First-principles data

Crystal  Space group  Case  Functional  Electron effective mass [m_0]  experiment
LaYO3  P3m1  +2.4% biaxial strain in the (0001) plane, other dimensions held  TPSS  0.97  -
tetragonal Bi2O2Se  I4/mmm  -  DFT-PBEsol  0.16  electron mass 0.37 m_e (along c)